Calculated properties

rVV10 predicts that a sheet of TiSnSe4 in P2/m (2 layers) has a mean distance to the nearest neighbour of 2.627 Å, a height between the outermost atoms of 9.366 Å and a mean spacing of the layers of 6.146 Å.
RPBE predicts that a (11-20)-cut slab of ordered InP0.5As0.5 (about 10 Å thick ({110} on the underlying cubic axes), with Sb for the outermost In) has a density of states within about 0.2 eV of the Fermi level of 0.660 states/eV per atom.
DFT-r2SCAN gives a (11-20)-oriented surface of Rb2O in #166 (10.7 Å film) an electron affinity of 1.57 eV.
DFT-PBEsol predicts that a (010)-oriented surface of Ga3AlP2As2 in #8 (9.8 Å film) has a surface energy of 0.79 J/m².
rev-vdW-DF2 gives HfZrN2Cl2 in #12 a hole mass (harmonic mean over directions) of 0.953 m_e.
DFT-PBE predicts that a (101)-oriented surface of ThCr2Si2-type SrCo2P2 (10.6 Å film) has a work function of 4.39 eV.
DFT-r2SCAN predicts that ordered Mo0.75W0.25O3 in #229 has a volume of 13.6 Å³ per atom.
DFT-PBE gives a neutral N vacancy in B2NP in P3m1 (36-atom cell, from the pure elements) (remark: doubtful: it includes the strain energy of another functional's geometry) a formation energy of 1.87 eV.
DFT-PBE predicts that B substituting for C (site 4 of 5) in GeSi4C5 in Cm (1 in 15) has a lattice constant a of 10.44 Å, a lattice constant b of 3.138 Å, a lattice constant c of 7.693 Å, a mean distance from the doped site to its 4 nearest neighbours of 1.958 Å and a change in volume per atom of 1.517 %.
DFT-PBEsol gives a (110)-oriented surface of LiZn in #221 (17.2 Å film) a surface energy of 0.63 J/m².
DFT-PBE gives PbSb2O6-type SrSb2O6 in #162 a lattice constant a of 5.367 Å and a lattice constant c of 5.457 Å. Measurements on it find a = 5.272, c = 5.366 Å (294 K, diffraction).
DFT-PBE predicts that cubic TiS2 has a lattice constant a of 9.820 Å, a density of 3.142 g/cm³, a mean distance to the nearest neighbour of 2.434 Å and a shortest distance between two atoms of 2.434 Å. In experiments on TiS2 (P-3m1), the density is 3.28 g/cm³.